DFT results

crystal, space group, functional, remark, result, experiment
rock-salt VN, Fm-3m, HSE06+D3, -, bulk modulus 290 GPa, "VN (Fm-3m): bulk modulus = 267.7 GPa (film, from elastic constants measured by line-focus acoustic microscopy)"
hexagonal Si2Th, P6/mmm, vdW-DF2, -, formation energy -0.3 eV/atom, "formation enthalpy = -174.1 kJ/mol (hexagonal, 298 K)"
hexagonal Mn2Mo3O8, P63mc, revPBE, -, spin moment of Mn 4.02 μB; spin moment of Mo 0.01 μB, "ordered moment = 4.2 μB (for Mn, 2 K, neutron powder diffraction)"
hexagonal B2Re, -, GGA-PBEsol, -, bulk modulus 356 GPa, "bulk modulus = 317 GPa (polycrystal, 300 K, resonant ultrasound spectroscopy)"
alpha-AlHO2, -, revPBE, -, computed least direct gap 5.36 eV, -
hexagonal Ge3La5, P63/mcm, AM05, -, magnetic moment 0.0 μB/atom, -
orthorhombic BaHo2O5Zn, Pnma, revPBE+D3, 4f levels left out, computed least direct gap 3.17 eV, -
alpha′-NaO5V2, -, "r2SCAN, with PBEsol+U's ε∞", -, static dielectric constant 13, "static permittivity = 7.5 (single crystal, along c, far-infrared interference fringes at 1.2 THz)"